With GGA-PBEsol, we obtain for BiLiSe2 (R-3m) an average volume per atom of 23.4 Å3/atom.
Calculations on N5Nb3Ta2 (R-3m) with PET-OMAD-S (machine-learned potential) yield an average volume per atom of 10.5 Å3/atom.
Calculations on Co2Cu (C2/m) with PET-OMat-S (machine-learned potential) yield an average volume per atom of 11.2 Å3/atom.
With MACE-MPA-0 (machine-learned potential), we obtain for beta-Ta (P42/mnm) an average volume per atom of 18.7 Å3/atom. As measured, Ta (P-421m) has a volume of 18.41 Å³/atom (diffraction).